Simulation summary

Within r2SCAN, BaSrHf2O6 [P4/mmm] (at 4.5 GPa) is found to have a calculated smallest direct gap of 4.359 eV.
In3GaTe2Se2 [P3m1] (-0.5% biaxial strain in the (0001) plane) was studied in HSE06@PBE, where its calculated smallest direct gap equals 0.900 eV.
Within PBEsol, GaInY2N4 [P2/m, No. 10] is found to have a calculated smallest direct gap of 1.755 eV.
Within GW (G0W0@PBE), ScInAl2N4 [P3m1, No. 156] (-3% biaxial strain parallel to (10-10), zero out-of-plane strain) is found to have a calculated smallest direct gap of 2.734 eV.
As measured, K3Sb (Fm-3m) has a band gap of 1.4 eV (cubic, p-type). cubic K3Sb was studied in GW (G0W0@PBEsol), where its calculated smallest direct gap equals 1.555 eV.
Within HSE06, Al5P4As [I-4, No. 82] is found to have a calculated smallest direct gap of 2.675 eV.
Within PBE0, SnSi3 [P-4m2, No. 115] is found to have a calculated smallest direct gap of 1.758 eV.
Experiment gives WSSe (alloy, P63/mmc) an optical gap of 1.77 eV (1 layer, micro-photoluminescence peak). WSSe [R3m, No. 160] was studied in HSE06@PBE, where its calculated smallest direct gap equals 2.360 eV.
AgSbOS [P3m1] was studied in PBE, where its calculated smallest direct gap equals 1.503 eV.
Experimentally, unstrained In2O3 (Ia-3) has an optical gap of 3.7 eV. corundum-type In2O3 [R-3c, No. 167] ((0001) biaxial strain, ε = -1%) was studied in HSE06@PBE, where its calculated smallest direct gap equals 2.459 eV.
WMoSe2Te2 [P3m1] was studied in GW (G0W0@PBE) (remark: doubtful), where its calculated smallest direct gap equals 1.693 eV.
Within PBE0@PBE, In2TeSe [Cm, No. 8] is found to have a calculated smallest direct gap of 1.447 eV.